Simulation summary

Q: What does r²SCAN+U give for barium hexaferrite (BaFe12O19) (space group P63/mmc)?
A: The max. atomic moment is 3.96 μB, the magnetization is 0.66 T and the E(lowest non-FM order) − E(FM) is -231 meV per magnetic atom.
Experimentally, BaFe12O19 (P63/mmc) has an ordered moment of 4.27 μB (single crystal, for Fe, 4 K, single-crystal neutron diffraction) and a saturation magnetisation of 0.478 T (M-type hexaferrite, 298 K).

Q: What does r²SCAN give for the (110) surface of Mn2Ga5 (space group P4/mbm)?
A: The E_vac − E_F is 4.4 eV.

Q: What does r²SCAN give for NiNa2H5 (space group P4/mmm)?
A: The energy required to liberate one H2 molecule is 0.58 eV per molecule and the mass of H2 liberated in step 1 per unit mass of starting material is 2.76 %.

Task: estimate the r²SCAN result for Zr2Se3 (space group C2/m).
Answer: atomic volume 23 Å³ per atom

Q: What does r²SCAN give for PtLi2(30-31) surface (space group P6/mmm)?
A: The surface formation energy is 0.9 J/m².

Q: What does HSE06 give for InCuTeS (space group I212121)?
A: The atomic volume is 26 Å³ per atom.

Q: What does r²SCAN give for beta-Al12Mg17?
A: The calculated E_g is 0.0 eV.

Task: estimate the r²SCAN+D4 result for C14H7O3N2Cl2F (space group P-1).
Answer: atomic volume 11 Å³ per atom